In3O6V in R3, AFM, alternating (10-10) planes / HSE / largest on-site spin moment 1.843 μ_B
MnSe in R-3m / LDA / largest on-site spin moment 4.373 μ_B
MnTiF6 in Fm-3m, -1.5% biaxial strain in the (111) plane / r²SCAN / largest on-site spin moment 4.484 μ_B
U4Te3O4 in I4/mmm, +4.5% uniaxial strain along [001] / PBEsol+SOC / largest on-site spin moment 2.073 μ_B / maximum on-site orbital magnetic moment (absolute value) 1.751 μ_B
FeLaO3 in R-3c, ++−− spin pattern / HSE12s / largest on-site spin moment 4.255 μ_B [experimental value: FeLaO3 (orthorhombic perovskite, Pnma): ordered moment = 4.4 μB (for Fe, neutron diffraction)]
HoNaO2 in R-3m / GGA-PBEsol / largest on-site spin moment 3.848 μ_B
NiCr2SnO6 in R3 / r²SCAN / largest on-site spin moment 2.905 μ_B
TiVSn2S8 in P-3m1, -3.6% biaxial strain in the (0001) plane / HSE06+D3(BJ) / largest on-site spin moment 1.185 μ_B
Sr2NiO2Cl2 in I4/mmm, spins alternating (101) planes / HSE / largest on-site spin moment 0.037 μ_B
MnNaO5P in P-1, +1.5% shear, axes [001] and [010] / r²SCAN / largest on-site spin moment 2.599 μ_B / strain energy 0.251 meV atom⁻¹ / shear component of the stress tensor 0.434 GPa
monoclinic BiMnO3 in C2/c, AFM, alternating (100) planes / TASK / largest on-site spin moment 4.557 μ_B [experimental value: BiMnO3 (monoclinic perovskite, C2): ordered moment = 3.2 μB (for Mn, 20 K, neutron powder diffraction)]
FePd4Au in Pmmm, spins up-down-up-down / HSE / largest on-site spin moment 3.794 μ_B / energy difference E − E(ferromagnetic start) 134.0 meV per Fe atom
cubic double perovskite Ba2GdNbO6 / TM / largest on-site spin moment 6.732 μ_B
CrGa2O8Te in Cmmm, ε_biax = +2.4% in the (001) plane, all other strains zero / LAK / largest on-site spin moment 2.213 μ_B
MgNi2O5 in Cmcm, magnetic ordering: ferromagnetic / HSE / largest on-site spin moment 1.407 μ_B
F6GaKNi in P312, magnetic ordering: 120° spiral / GGA-PBEsol / largest on-site spin moment 1.667 μ_B / energy relative to the FM-initialized state -1.226 meV per Ni atom
Br12OsS2 in C2/m / HSE / largest on-site spin moment 1.446 μ_B
CaNiO2 in P4/mmm, under 4 GPa pressure / HSE / largest on-site spin moment 0.001 μ_B
GeCu2O4 in C2/c, -1.5% biaxial strain in the (110) plane / r²SCAN / largest on-site spin moment 0.667 μ_B / strain energy 2.987 meV atom⁻¹ / average in-plane normal stress (+ tensile, − compressive) -2.547 GPa [experimental value: unstrained GeCu2O4 (I41/amd): ordered moment = 0.89 μB (for Cu, 2 K, neutron powder diffraction)]
Cl4Li2Mn in I-42m, collinear up-up-down state / revM06 / largest on-site spin moment 4.556 μ_B / relative total energy (ferromagnetic start = 0) 0.069 meV per Mn atom
SnZrVS6 in P3m1 / r2SCAN+rVV10 / largest on-site spin moment 1.375 μ_B
Co4Fe4MnNi in P4mm / GGA-PBEsol / largest on-site spin moment 2.296 μ_B
F6IrSn in R-3, constrained to the PbIrF6 lattice / HSE / largest on-site spin moment 0.445 μ_B
HfO8Ti2V in C222, (100) biaxial strain, ε = +1.6% / HSE / largest on-site spin moment 0.955 μ_B